Computed values

* NaNbO₄Rb₂ (I4̄2m, no. 121): HSE06 computed band-gap energy 4.70 eV
* wolframite-type InO₄V, +1% biaxial strain in the (100) plane: HSE06 computed band-gap energy 2.96 eV
* CoFe₄In₅ (P4/mmm, no. 123): PBEsol (remark: doubtful) computed band-gap energy 0.00 eV
* h-BN (P63/mmc), -2.4% uniaxial strain along [1-100]: r²SCAN+rVV10 computed band-gap energy 4.16 eV [measured: unstrained BN (hexagonal layered, P63/mmc): band gap 6.08 eV (two-photon excitation spectroscopy)]